First-principles data

- tetragonal ZrSrO3 (I4/mcm): rigid-ion Morse (force field) volume 14 Å³/atom [observed: ZrSrO3 (Pnma): volume 13.79 Å³/atom (diffraction)]
- Cd6ZnMgS3Se5 (Cm): DFT-LDA volume 25 Å³/atom
- aluminum gallium arsenide Al2GaAs3 (P1): GFN1-xTB (tight binding) volume 22 Å³/atom
- Mo2Sn2S5Se3 (Cm): r2SCAN+rVV10 volume 23 Å³/atom
- CdRb2I3Cl (Immm): DFT (PBEsol) volume 40 Å³/atom
- Na8TeSeO10 (P1): DFT (PBE) volume 12 Å³/atom
- LiNaO8Cl2 (Amm2): SCAN (remark: doubtful: the cell isn't fully relaxed) volume 12 Å³/atom
- orthorhombic ZnSb (Pbca): DFT (PBEsol) volume 24 Å³/atom [observed: volume 24.41 Å³/atom (diffraction)]
- TiHf2CN2 (I4mm): PET-OMat-S (machine-learned potential) volume 11 Å³/atom
- Hf2GeSiO8 (C2/m): MACE-MPA-0 (machine-learned potential) volume 11 Å³/atom
- intermetallic Ta2WMo2 (Fmmm): DFT (PBEsol) volume 16 Å³/atom
- hafnium zirconium oxide HfZrO4 (I41/a): DFT (PBE) volume 11 Å³/atom
- Ga3In2AsN4 (P1): PET-MAD-S 1.6 (machine-learned potential) volume 15 Å³/atom
- bcc Li: r2SCAN+D3(BJ) volume 20 Å³/atom [observed: volume 21.61 Å³/atom (293 K, diffraction)]
- beta-Ga2O3 (C2/m): MACE-MPA-0 (machine-learned potential) volume 11 Å³/atom [observed: volume 10.44 Å³/atom (273 K, diffraction)]
- Ge2BiSb3Te8 (Pm): rev-vdW-DF2 volume 32 Å³/atom
- Ge2BiSbTe5 (Cm): DFT (r2SCAN) volume 33 Å³/atom
- Hf3P2S3 (P-62m): optB88-vdW volume 20 Å³/atom
- intermetallic MoAl12 (Im-3): MACE-MPA-0 (machine-learned potential) volume 16 Å³/atom
- B20 SnRh: DFT (PBEsol) volume 17 Å³/atom [observed: volume 16.90 Å³/atom (diffraction)]
- strontium ruthenium iron oxide Sr2RuFeO6 (Fm-3m): DFT (PBE) (remark: not the ground state) volume 12 Å³/atom
- intermetallic Co2PtNi4 (C2/m): EAM (force field) volume 12 Å³/atom
- Li9Bi2Sb (Immm): SevenNet-l3i5+D3(BJ) (machine-learned potential) volume 17 Å³/atom
- L12 PdNi3: MEAM (force field) volume 12 Å³/atom
- Al8C3SiGe2 (Cm): DFT (PBE) volume 16 Å³/atom
- Ti4La2NaKO12 (Imm2): MACE-MPA-0 (machine-learned potential) volume 12 Å³/atom
- thallium telluride Tl2Te5 (I4/m): SCAN volume 36 Å³/atom
- potassium sodium cobalt fluoride K2NaCoF6 (F-43m): DFT (PBEsol) volume 16 Å³/atom
- cadmium zinc selenide CdZnSe2 (Pmn21): PET-MAD-S 1.6 (machine-learned potential) volume 26 Å³/atom
- CuAu-type BiLi: DFT (r2SCAN) volume 24 Å³/atom
- intermetallic Be10HfZr (P6/mmm): DFT-LDA volume 10 Å³/atom
- Zr2CS MAX phase (P63/mmc): DFT (PBEsol) volume 15 Å³/atom [observed: volume 15.12 Å³/atom (diffraction)]